Fe13Mn3 (P4/mmm), +1.5% biaxial strain in the (001) plane | MEAM (force field) | atomic volume: 12 Å³ per atom
orthorhombic AlSbO4 (C222_1), at 1.5 GPa | PBE | atomic volume: 16 Å³ per atom
β-MoSi2 (P6222) | revPBE | atomic volume: 14 Å³ per atom [observed: MoSi2 (I4/mmm): volume = 13.42 Å³/atom (diffraction)]
monoclinic ordered Hf0.5Ti0.5O2 (C2/m), +1.5% uniaxial strain along [010] | PET-OMAD-S (machine-learned potential) | atomic volume: 13 Å³ per atom
orthorhombic TaNb3CN3 (Pmm2), -0.5% uniaxial strain along [001] | PBE | atomic volume: 11 Å³ per atom
K6ZnSe4 (P63mc) | PET-MAD-S 1.6 (machine-learned potential) | atomic volume: 32 Å³ per atom
monoclinic Ti3CuAl2 (P2/m), +1% biaxial strain in the (001) plane | PBE | atomic volume: 16 Å³ per atom
monoclinic ZrSnGe3SiN8 (Pm) | PBE | atomic volume: 14 Å³ per atom
monoclinic ordered Ga0.5Al0.5BN2 (Cm), -2% biaxial strain in the (100) plane | r²SCAN+D3(BJ) | atomic volume: 8 Å³ per atom
orthorhombic PdNi (Pmmn) | EAM (force field) | atomic volume: 13 Å³ per atom
ZrGa2-type TiAl2, +0.75% biaxial strain in the (001) plane | LDA | atomic volume: 15 Å³ per atom [observed: unstrained TiAl2 (Cmmm): volume = 16.09 Å³/atom (diffraction)]
orthorhombic Ti2CN (Pmmn), +1.6% uniaxial strain along [100] | PBEsol | atomic volume: 10 Å³ per atom
Ba3B2As4 (P212121), at 4 GPa | PET-OMat-S (machine-learned potential) | atomic volume: 29 Å³ per atom
monoclinic In3PAsSb (Cm), +0.75% biaxial strain in the (001) plane | PBE | atomic volume: 31 Å³ per atom
tetragonal MgTa2O6 (P4_2/mnm) | SevenNet-0 (machine-learned potential) | atomic volume: 12 Å³ per atom [observed: volume = 11.38 Å³/atom (diffraction)]
PdNi3Ge4 (Pm), -2.25% uniaxial strain along [001] | SevenNet-0 (machine-learned potential) | atomic volume: 14 Å³ per atom